First-principles data

crystal  space group  case  functional  remark  result  lab value
the gas-phase dissociation GeEtCl2 → GeEtCl + Cl  -  -  CCSD(T)//ωB97X-D3(BJ)  not checked against measurements  bond dissociation energy (BDE) at 0 K 2.63 eV  -
wurtzite GaN with Nd on 4.17% of the cation sites  -  stress-free, one quasi-random Ga46Nd2N48 cell  HSE06 on r2SCAN+rVV10 geometries  this method missed its lab check; 4f levels left out  calculated bandgap energy (counting any defect levels) 3.21 eV  -
N on As's site in free-standing monolayer arsenene (buckled honeycomb)  -  -  HSE  such sites, shapes and spins missed their lab check  total spin magnetization for charge state +1 1 μ_B; shortest N–As interatomic distance at charge +1 1.94 Å; Bader partial charge on the N atom, cell charge +1 -1.27 e; total spin magnetization for charge state 0 0.0 μ_B; shortest N–As interatomic distance at charge 0 1.95 Å; Bader partial charge on the N atom, cell charge 0 -1.36 e  -
InGaZnO₄ with an amorphous structure  -  reaction In-O + H2O → In-OH + H-O of one molecule with one In-O bond, site: one bond selected for low TS energy, length: 2.12 Å, attacked In neighbours: 6 O, leaving O neighbours: 1 Zn + 2 In, angles to the bond at O: 116°, 138°  r2SCAN+rVV10  this method missed its lab check on reaction energies; a learned potential made the glass; other bonds change too; the search is unsure in glasses with a metal; the attacked bond doesn't fully break  energy of the product minus that of the free molecule plus the empty glass -0.55 eV  -
atomic tungsten adsorbed on suspended monolayer 2H-WSe₂ subjected to 2% equibiaxial tension  -  -  r2SCAN+rVV10  the same atoms are lower as another defect; not checked against measurements  binding energy of the free neutral atom to the sheet (positive if bound) 2.42 eV  -
reaction CHC* → CH* + C* on Al/Sc-terminated Al3Sc(111) precovered with 13.8 Al per nm²  -  supercell area of 1.16 nm²  rev-vdW-DF2  this method missed its lab check on clean surfaces' barriers; the barrier may be too high, as the path starts above the reactants' lowest state  Ea from the adsorbed reactant 0.92 eV; reverse activation barrier from the separately adsorbed products 1.83 eV; transition-state energy relative to that on the clean surface, both referenced to the gas phase -0.29 eV  -
Ni2Si  Pnma  Ni on Si's site paired with one Si vacancy  RPBE  the same calculation in r2SCAN missed its lab check on diffusion in compounds  migration barrier along b 1.01 eV; Qb (formation plus migration), stoichiometric composition at 300 °C 2.70 eV; migration energy along b, referenced to the lowest-energy metastable state on the migration path 0.97 eV  -
2H-MoSe2  P63/mmc  interstitial C  G₀W₀@r2SCAN + r2SCAN+rVV10 relaxation energies  a lower state may be missing; not converged with the cell's size; not checked against measurements  (0/-1) acceptor level above the valence band 0.77 eV  -
Pca2_1 Hf₀.₅Zr₀.₅O₂ (111) slab in vacuum (5 cation layers)  -  polar along c, Hf and Zr ordered in alternate layers, after adsorption of 3 H₂O on each face of the 45 Å² cell  r2SCAN+rVV10  not checked against measurements  average cation Bader charge in cation layer 1 (counted from the positive polar surface) 2.67 e; average cation Bader charge in cation layer 2 (counted from the positive polar surface) 2.67 e; average cation Bader charge in cation layer 3 (counted from the positive polar surface) 2.67 e; average cation Bader charge in cation layer 4 (counted from the positive polar surface) 2.67 e; average cation Bader charge in cation layer 5 (counted from the positive polar surface) 2.68 e  -
reaction Mo(N(CH3)2)(NH3)* → Mo(N(CH3)2)* + NH3* on Mo/N-terminated β-Mo2N(001)  -  -  harmonic transition-state theory on optB88-vdW//rev-vdW-DF2  the same calculation in rev-vdW-DF2 missed its lab check on barriers; the program warned about an electronic state  log₁₀(k_−1/s⁻¹), reverse step, per site with θ = 1 for each reacting adsorbate, T = 300 °C 7.2  -
gaseous BH(NH2)  -  name: amidohydridoboron  binary-encounter-Bethe (BEB) theory on Hartree-Fock orbitals with an ωB97M-V threshold  not checked against measurements  ⟨σ_ion v⟩ for Maxwellian electrons at kT_e = 2 eV 3.1e-16 m³/s; ⟨σ_ion v⟩ for Maxwellian electrons at kT_e = 3 eV 1.8e-15 m³/s; ⟨σ_ion v⟩ for Maxwellian electrons at kT_e = 5 eV 8.8e-15 m³/s; ⟨σ_ion v⟩ for Maxwellian electrons at kT_e = 10 eV 3.9e-14 m³/s  -
platinum  #225  Al_Pt at the (111) CTB  r²SCAN  not checked against measurements  ΔE_seg (site adjacent to the fault plane, nearest position, negative = segregation favored) 0.025 eV; segregation energy at the lowest-energy site near the fault (negative = bound) -0.020 eV  -
Langmuir–Hinshelwood step AlCl(a) + H(a) → Al(a) + HCl(a) on the (321) face of Mo  -  -  r2SCAN+rVV10//rev-vdW-DF2  the same calculation in rev-vdW-DF2 missed its lab check; no saddle, and the path may rise further; the top lies below the separated reactants or products  activation energy along the proposed path, from separately adsorbed reactants 2.09 eV  -
an isolated pair of neutral Fe and In atoms  -  lowest electronic state found, spin-unrestricted  scalar-relativistic r2SCAN  -  ⟨S^2⟩ at 0.3 Å separation 0.75; ⟨S^2⟩ at 0.35 Å separation 0.75; ⟨S^2⟩ at 0.4 Å separation 0.78; ⟨S^2⟩ at 0.45 Å separation 1.36; ⟨S^2⟩ at 0.5 Å separation 0.76; ⟨S^2⟩ at 0.6 Å separation 0.76  -
the gas-phase reaction SbMe2(NEt2) → SbMe2 + NEt2  -  -  a collision-limit estimate on r2SCAN-D4//PBE0-D3(BJ)  not checked against measurements  upper-bound log10 k(p→∞) at 200 °C, with k in s⁻¹ -1.5; upper-bound log10 k(p→∞) at 300 °C, with k in s⁻¹ 2.1; upper-bound log10 k(p→∞) at 400 °C, with k in s⁻¹ 4.7  -
the gas-phase dissociative ionization e⁻ + GaMe2(nBu) → GaMe2 + nBu⁺ (rearranged) + 2 e⁻  -  -  ωB97M-V//ωB97X-D3(BJ)  not checked against measurements  thermochemical threshold at 0 K 10.02 eV  -
amorphous Ga-Zn oxide (Ga:Zn = 1:2)  -  O atom (bonded to 1 Ga and 3 Zn; 3.21 Å from the defect) at interstitial H (charge -1; as a hydroxyl; nearest metals Ga at 2.3 Å, Zn at 2.4 Å, Ga at 2.7 Å, Ga at 2.8 Å and Zn at 2.9 Å)  r²SCAN  not checked against measurements; a learned potential made the glass; metals trap two of the electrons, and in HSE06 such forms are almost never as stable as charge +1; without the cell's charged background, about 0.2 eV higher per unit of positive charge; with the core hole its sign may differ  initial-state O 1s core-level binding energy shift relative to the O average in the defect-free film -0.19 eV; ΔEB(O 1s, initial state) with respect to the same site in the defect-free cell -0.12 eV  -
CH₃-functionalized a-SiO₂ with 4.1 Si-CH₃ sites per nm²  -  C atom (in C7H6O; bonded to H and 2 C; one of 5 alike) of reacted benzaldehyde (turned into C8H9O (with CH3 from the slab, on Si)), adsorbate coverage of 0.69 per nm²  PBEsol ΔSCF on r2SCAN+rVV10 geometries  not checked against measurements; one small patch, and a learned potential made the glass; other products may be lower  core-level C 1s binding-energy shift (relative to C bonded to H and 2 C in gaseous benzaldehyde, 1.39 and 1.39 Å from its heavy neighbours) -1.66 eV  -
CH3COOH(ads) on clean Ir(111)  -  adsorbed without dissociation, 0.98/nm²  r2SCAN+rVV10 in VASP  this method missed its lab check  ΔE_ads (negative means binding) -0.99 eV  -
cadmium molybdenum selenide CdMo₆Se₈  #148  r²SCAN geometry  r2SCAN with spin–orbit coupling  -  ρλ along the a axis at constant λ 54.3 ×10⁻¹⁶ Ω m²; (ρ₀λ)_c, constant mean free path 45.9 ×10⁻¹⁶ Ω m²; resistivity-mean free path product ρλ in the constant-λ approximation (from the orientationally averaged conductivity) 51.2 ×10⁻¹⁶ Ω m²  -
Zr5Sn4  P63/mcm  -  r²SCAN  -  a-axis length 8.824 Å; c 5.963 Å  a = 8.765 Å (hexagonal Ti5Ga4-like filled Mn5Si3 type (Ti5Si4 type in paper), powder XRD)
initially clean Cu(110) after adsorption of 5.6 N atoms per nm²  -  reaction NH3(g) → N(surface) + 3/2 H2(g), 0.72 nm² supercell  RPBE//r2SCAN+rVV10  r2SCAN+rVV10 missed its lab check; a rebuilt layer, which a real surface needn't reach  mean energy of reaction for building up this coverage from zero 1.80 eV  -
reaction NiCp(NO)(g) + 2/3 Si3H8(g) → NiSi2(s) + 1/3 CpH(g) + 2/3 C2H2(g) + HCN(g) + CO(g) + 3 H2(g)  -  -  rev-vdW-DF2  this method missed its lab check, putting depositions too far uphill  reaction energy without zero-point or thermal corrections 0.23 eV; Gibbs free energy of reaction at 200 °C and 1 bar partial pressure of each gas -2.78 eV; Gibbs free energy of reaction at 300 °C and 1 bar partial pressure of each gas -3.33 eV; Gibbs free energy of reaction at 400 °C and 1 bar partial pressure of each gas -3.89 eV  -
gaseous WFCl⁻  -  anion of: chlorofluorotungsten  ωB97M-V//ωB97X-D3(BJ)  a ground state's spin is unsure  multiplicity of the electronic ground state 4  -
a-HfO₂ (6.7 OH/nm²)  -  tetrakis(tert-butoxo)hafnium adsorbed on a full inhibitor layer of (dimethylamino)trimethylsilane (bound by SiMe3(NMe2) + H* → SiC3H9* + C2H7N; 2.5 per nm²), surface cell area 1.19 nm²  optB88-vdW//r2SCAN+rVV10  not checked against measurements; crowded by its periodic images; one patch of a glass that a learned potential made  molecular adsorption energy, E(surface + molecule) − E(surface) − E(molecule) -1.40 eV  -
an isolated pair of neutral Sc and Kr atoms  -  lowest electronic state found, spin-unrestricted  scalar-relativistic PBE0  unlike r2SCAN's  number of spin-up minus spin-down electrons with the atoms 1.1 Å apart 3; number of spin-up minus spin-down electrons with the atoms 1.2 Å apart 1  -
gadolinium–titanium co-doped tetragonal ZrO₂ (P42/nmc), on 6.25% and 3.12% of cation sites respectively, with 1.56% of O sites vacant as compensation  -  σ = 0, single SQS configuration, Zr₂₉Gd₂TiO₆₃  r2SCAN+rVV10  not checked against measurements; 4f levels left out  calculated bandgap energy (counting any defect levels) 4.05 eV  -
bare silicon (001) surface with a 2×1 reconstruction  -  band of the Sn-H stretch of SnH3 bonded to Si (the higher in wavenumber of 2 such; one mode per cell) at the reacting site after the step SnH4(g) → SnH3* + H* (at the two atoms of one dimer (bare Si and bare Si)), 2.4 nm² surface cell  rev-vdW-DF2  the product may have lower forms  mean bond distance of the stretching bonds 1.724 Å  -
β-Si3N4(0001) with 6.0 NH2 and 6.0 NH per nm²  -  C atom (in C10H14IrO4; bonded to 3 H and C; one of 4 alike) of the adsorbed product of the step N-H* + Ir(acac)3 → N-Ir(acac)2* + Hacac, coverage 0.67 per nm²  r2SCAN ΔSCF on r2SCAN+rVV10 geometries  not checked against measurements; the product may have lower forms  core-level C 1s binding-energy shift (relative to C bonded to 3 H and C in gaseous Ir(acac)3) -0.49 eV; initial-state part of the C 1s shift (relative to C bonded to 3 H and C in gaseous Ir(acac)3) 0.18 eV; final-state (screening) part of the C 1s shift (relative to C bonded to 3 H and C in gaseous Ir(acac)3) -0.67 eV  -
the gas-phase reaction IrCl(CO)3 → IrCl(CO)2 + CO  -  -  a collision-limit estimate on r2SCAN-D4//PBE0-D3(BJ) with Lindemann falloff  not checked against measurements  log10 of an upper bound on the rate constant in s⁻¹ at 300 °C, in 100 Pa of N₂ 2.2  -
*HCOOH → *HCOO + *H over Ru(101̄5)  -  -  RPBE//rev-vdW-DF2  not checked against measurements  reaction energy with each species adsorbed separately -1.34 eV  -
one K atom on free-standing monolayer 1T-ZrS2 with one S vacancy in the upper face  -  -  HSE06+rVV10 on r2SCAN+rVV10 geometries  the same calculation in r2SCAN+rVV10 missed its lab check  adsorption energy at the most stable site, relative to the isolated atom (positive = bound) 2.69 eV; transition-state energy for penetration relative to the free atom 1.17 eV; relative energy of the deepest site (zero: adatom on pristine sheet) 0.15 eV; transition-state energy of through-layer migration, adatom on the pristine layer as reference 4.01 eV  -